{"formula": "Ti3Co2NiSiGe2", "sg": "Pm", "xc": "PBE", "density of states within about 0.4 eV of the Fermi energy [states/eV per atom]": 0.795, "energy of mixing ΔE_mix (reference states: Ti3Co2NiSi3 and Ti3Co2NiGe3, both in space group Amm2) [meV atom⁻¹]": 2.630}
{"formula": "Li6GeMoO8", "sg": "P2", "case": "F at the O position (next to 5 Li and 1 Mo), 6.25% F", "xc": "HSE06@PBE", "remark": "doubtful", "computed largest Eg near the Fermi energy [eV]": 2.219}
{"formula": "NiSeS", "sg": "P2_1/c", "xc": "PBE", "atomic volume [Å³ per atom]": 16.5}
{"formula": "ZnTe", "sg": "F-43m", "case": "(110) surface, 10.7 Å film", "xc": "PBEsol", "average distance from each atom to its closest neighbor [Å]": 2.595, "height difference between the highest and lowest nuclei in the film [Å]": 8.993, "shortest interatomic distance [Å]": 2.574}
{"formula": "NiTeSe", "sg": "P3m1", "case": "(11-20) facet, 9.3 Å film", "xc": "PBEsol", "average distance from each atom to its closest neighbor [Å]": 2.364, "height difference between the highest and lowest nuclei in the film [Å]": 7.575, "shortest interatomic distance [Å]": 2.281}
{"formula": "CeSiO4", "sg": "I41/amd", "xc": "SevenNet-l3i5 (machine-learned potential)", "atomic volume [Å³ per atom]": 13.0, "lab value": "volume = 12.49 Å³/atom (diffraction)"}
{"formula": "lanthanum yttrium oxide La5YO9", "sg": "Cm", "case": "neutral vacancy on the O sublattice (site 5 of 9), 30-atom cell, from the pure elements", "xc": "r2SCAN", "remark": "doubtful: it includes the strain energy of another functional's geometry", "defect formation enthalpy ΔHf [eV]": 7.06}
{"formula": "CaC2-II", "sg": "C2/c", "case": "(010) facet, 6.1 Å film", "xc": "PBEsol", "surface formation energy [J/m2]": 0.96}
{"formula": "tantalum lead selenide TaPbSe2", "sg": "P-6m2", "case": "(11-20) facet, 5.1 Å film", "xc": "LDA", "remark": "doubtful", "density of states within about 0.2 eV of the Fermi energy [states/eV per atom]": 0.608}
{"formula": "ZrO2", "sg": "P42/nmc", "case": "(100) surface, 7.2 Å film", "xc": "HSE06", "computed energy gap [eV]": 5.10, "lab value": "bulk ZrO2 (tetragonal, P42/nmc): band gap = 5.8 eV"}
{"formula": "ZrNBr", "sg": "Pmmn", "case": "sheet, 2 layers", "xc": "PBE+D3(BJ)", "cleavage energy [J/m2]": 0.26}
{"formula": "C54 TiGe2", "sg": "Fddd", "case": "(100) facet, 3.7 Å film", "xc": "r2SCAN", "surface formation energy [J/m2]": 1.44}
{"formula": "ordered In0.5Ga0.5N", "sg": "R3m", "case": "(11-20) facet, 10.1 Å film", "xc": "HSE06@PBE", "computed energy gap [eV]": 1.51, "lab value": "In0.5Ga0.5N (alloy, wurtzite, P63mc): band gap = 1.75 eV (film, 295 K, optical absorption)"}
{"formula": "defect chalcopyrite HgGa2Se4", "case": "Ti at the Ga position (site 1 of 2), 25% Ti", "xc": "PBE", "total magnetic moment per cell [μ_B]": 0.958, "maximum local spin moment [μ_B]": 0.602}
{"formula": "Ag2CO3", "sg": "P21/m", "case": "(001) surface, 9.8 Å film", "xc": "r2SCAN", "EA [eV]": 5.00}
{"formula": "MgAg3 intermetallic", "sg": "I4/mmm", "case": "(100) facet, 10.2 Å film", "xc": "PBEsol", "average distance from each atom to its closest neighbor [Å]": 2.841, "height difference between the highest and lowest nuclei in the film [Å]": 8.184, "shortest interatomic distance [Å]": 2.825}
{"formula": "hexagonal CrSi2", "case": "(0001) facet, 6.4 Å film", "xc": "PBEsol", "remark": "doubtful", "work function [eV]": 4.34, "lab value": "CrSi2 (P6222): work function = 3.9 eV (approximate mid-value of reported values)"}
{"formula": "AuSbTe2", "sg": "R3m", "xc": "PBE", "atomic volume [Å³ per atom]": 27.8}
{"formula": "WSiC2", "sg": "P3m1", "case": "(11-20) facet, 4.6 Å film", "xc": "PBEsol", "surface formation energy [J/m2]": 2.27}
{"formula": "Pb3Sn2S2Se3", "sg": "Cm", "xc": "PBEsol", "lattice parameter along the a axis [Å]": 7.288, "b lattice parameter [Å]": 4.219, "c-axis lattice parameter [Å]": 17.39}
{"formula": "CO2", "sg": "P3_121", "case": "(0001) facet, 7.7 Å film", "xc": "r2SCAN", "EA [eV]": 3.67}
{"formula": "romarchite (SnO)", "case": "2D sheet, 4 layers", "xc": "LDA", "computed min. direct gap [eV]": 1.723, "lab value": "bulk SnO (P4/nmm): smallest direct gap = 2.5 eV"}
{"formula": "Ti4CrFe2Ni intermetallic", "sg": "R3m", "xc": "PET-OMat-S (machine-learned potential)", "formation energy from the elements [eV/atom]": -0.30}
{"formula": "thorium ruthenium boride ThRu3B2", "sg": "P6/mmm", "case": "neutral Ru-on-B antisite defect, 36-atom cell, from the pure elements", "xc": "r2SCAN", "defect formation enthalpy ΔHf [eV]": 4.10}
{"formula": "C40 TaSi2", "sg": "P6_222", "case": "(0001) facet, 8.8 Å film", "xc": "SevenNet-l3i5 (machine-learned potential)", "surface formation energy [J/m2]": 1.70}
{"formula": "calcium magnesium carbide CaMgC4", "sg": "Cm", "xc": "HSE06@PBE", "computed min. direct gap [eV]": 4.241}
{"formula": "SnSi2CGe2", "sg": "I-4m2", "case": "(100) facet, 3.7 Å film", "xc": "r2SCAN", "remark": "doubtful", "work function [eV]": 4.13}
{"formula": "NiCu2 intermetallic", "sg": "Immm", "case": "(100) facet, 6.2 Å film", "xc": "PBEsol", "average distance from each atom to its closest neighbor [Å]": 2.417, "height difference between the highest and lowest nuclei in the film [Å]": 4.898, "shortest interatomic distance [Å]": 2.344}
{"formula": "CoAl intermetallic", "sg": "R-3m", "case": "(11-20) facet, 9.4 Å film", "xc": "LDA", "work function [eV]": 4.40}
{"formula": "Sc", "sg": "Fm-3m", "case": "Ta substituting for Sc, 1 in 27", "xc": "vdW-DF", "density of states within about 0.4 eV of the Fermi energy [states/eV per atom]": 1.779}
{"formula": "In2GaAsSb2", "sg": "P3m1", "case": "(11-20) surface, 4.4 Å film", "xc": "PBE", "VBM depth below vacuum [eV]": 4.91}
{"formula": "Co2Cu intermetallic", "sg": "I4/mmm", "case": "(110) facet, 5.4 Å film", "xc": "PBE", "total magnetic moment per atom [μB per atom]": 1.21}